Computed values

Al2IrO6 (P321), (0001) surface | r²SCAN (remark: may be polar) | specific surface energy 1.23 J/m2
tin disulfide (Fd-3m, No. 227), (311) surface plane | r²SCAN | specific surface energy 0.41 J/m2
Be15Cu2Ti2 (R-3m, No. 166) | r²SCAN | bulk elastic modulus 136 GPa
NiFe2B (Pnma, No. 62), (201) surface plane | r²SCAN (remark: perhaps lowered by a distortion) | specific surface energy 2.48 J/m2
Rb2Mg(H2P2O7)2·2H2O (P-1, No. 2) | HSE06 | computed minimum direct band gap 7.43 eV
Zr6ZnN3 (P21/m, No. 11) | the RPA on formation and cohesion (on r²SCAN's orbitals) | RPA cohesive energy 6.27 eV per atom
C2H4O2SeS (Pc, No. 7) | r²SCAN+D4 | volume 11.6 Å^3/atom [experiment: volume = 11.87 Å³/atom (173 K, diffraction)]
Sr3OTe2 (C2/c, No. 15) | r²SCAN | magnetization M 0.00 μ_B/atom
V5P2N (Pbam, No. 55) | LDA | magnetization M 0.00 μ_B/atom
PbNi6La12 (Im-3, No. 204), (321) surface plane, nonmagnetic calculation | r²SCAN | work function φ 2.83 eV
AlBiTeO6 (P312, No. 149) | the RPA on formation and cohesion (on r²SCAN's orbitals) | formation energy in the random phase approximation -1.88 eV per atom | RPA cohesive energy 4.40 eV per atom
Li2SrSiSe4 (I-42m), (110) surface | r²SCAN | specific surface energy 0.46 J/m2
Al8Mn4Ca (I4/mmm, No. 139) | PBEsol | bulk elastic modulus 100 GPa
Tl2Pd3S2 (R-3m, No. 166) | PBEsol+DMFT at 600 K with a fixed double counting | magnetic-ion character at the poorer band edge in DMFT, set to 0 if gapless or if a wide band determines the gap 0.00 %
AlCr4GeC2 (P-6m2, No. 187) | r²SCAN | mass density 6.06 g/cm^3 | ΔE vs. competing phases 12 meV atom⁻¹ | total DOS at the Fermi energy 0.47 per eV per atom
Sc6SbSe5 (C2/m, No. 12) | r²SCAN | bulk elastic modulus 83 GPa